Task: estimate the DFT-r2SCAN result for Hf3Pb3C4Ge2 [Pmm2, no. 25] (remark: doubtful: it includes the strain energy of another functional's geometry).
Answer: formation energy 0.64 eV atom⁻¹

Q: What does DD-RSH-CAM give for elemental nitrogen (N) [R-3c, no. 167] (shear strain of +2.4% between the [1-100] and [11-20] directions)?
A: The calculated direct gap Eg,dir is 15.00 eV.
Experiment gives N2 (Pa-3) an optical gap of 8.5 eV (film, 6 K, VUV absorption).

Task: estimate the r2SCAN-L result for TiNi6As [P4/mmm, no. 123].
Answer: average DOS within approximately ±0.2 eV of the Fermi level 0.580 states/eV per atom

Q: What does DFT-PBEsol give for Fe2Ni3Ge [P-3m1, no. 164] (under 1.5 GPa pressure)?
A: The V/N is 11.1 Å^3/atom.

Q: What does rev-vdW-DF2 give for Sb2S2Se [R3m]?
A: The V/N is 25.1 Å^3/atom.

Q: What does DFT-HSE06 give for Ni2In-type barium difluoride (under 12 GPa pressure)?
A: The photon energy at which the absorption coefficient reaches 10 μm⁻¹ is 9.273 eV, the spectral reflectance at 589 nm is 5.818 %, the index of refraction n for 589 nm light is 1.636, the imaginary part of the refractive index at 589 nm is 0.000, the index of refraction n for 193 nm light is 1.742 and the imaginary part of the refractive index at 193 nm is 0.000.
Experimentally, BaF2 (Fm-3m) at ambient pressure has a refractive index of 1.42 (at 10000 nm).

Task: estimate the HSEsol result for Ga3AlSe2S2 [P3m1, no. 156] (+2.4% uniaxial deformation along [1-100], cell otherwise fixed).
Answer: calculated Eg 1.96 eV

Q: What does DFT (LDA) give for PbB2SnO6 [R-3, no. 148]?
A: The V/N is 11.8 Å^3/atom.

Q: What does DFT-HSE06 give for V7Sn [I4/mmm, no. 139]?
A: The incompressibility is 196 GPa.

Q: What does AM05 give for CdHg2ZnS4 [P3m1, no. 156]?
A: The formation energy is -0.45 eV atom⁻¹.

Q: What does PBEsol+DMFT give for CaFe2Si2 [I4/mmm, no. 139] (-3% uniaxial deformation along [001], cell otherwise fixed)?
A: The largest long-lived d-shell local moment in the paramagnetic state is 0.462 μ_B, the maximum instantaneous local moment of a d shell is 1.725 μ_B and the ratio of the quasiparticle effective mass to the band mass is 1.558.

Q: What does DFT (LDA) give for LaLuAsBi [R3m, no. 160] (under biaxial strain of +3% in the (0001) plane)?
A: The calculated Eg is 0.00 eV.

Task: estimate the Stillinger-Weber (force field) result for Hg3ZnS4 [Amm2, no. 38].
Answer: Hill-averaged shear modulus GH 22.65 GPa, E_Hill 61.21 GPa, Poisson's ratio νH in the Hill approximation 0.351, longitudinal wave velocity of the polycrystalline aggregate 3.768 km/s, shear sound speed (polycrystalline) 1.805 km/s and Debye temperature derived from elastic moduli 210.2 K

Q: What does LDA+SOC give for CuInSb [I4mm, no. 107] (at the lattice parameters of AgInSb) (remark: doubtful)?
A: The average Fermi velocity is 7.973 10⁵ m/s.

Q: What does DFT (LDA) give for Ti2SnSSe5 [Cm, no. 8] (remark: doubtful: it includes the strain energy of another functional's geometry)?
A: The formation energy is -0.90 eV atom⁻¹.

Task: estimate the r2SCAN+D3(BJ) result for monoclinic benzene (C6H6).
Answer: conduction-band effective mass 1.42 m_e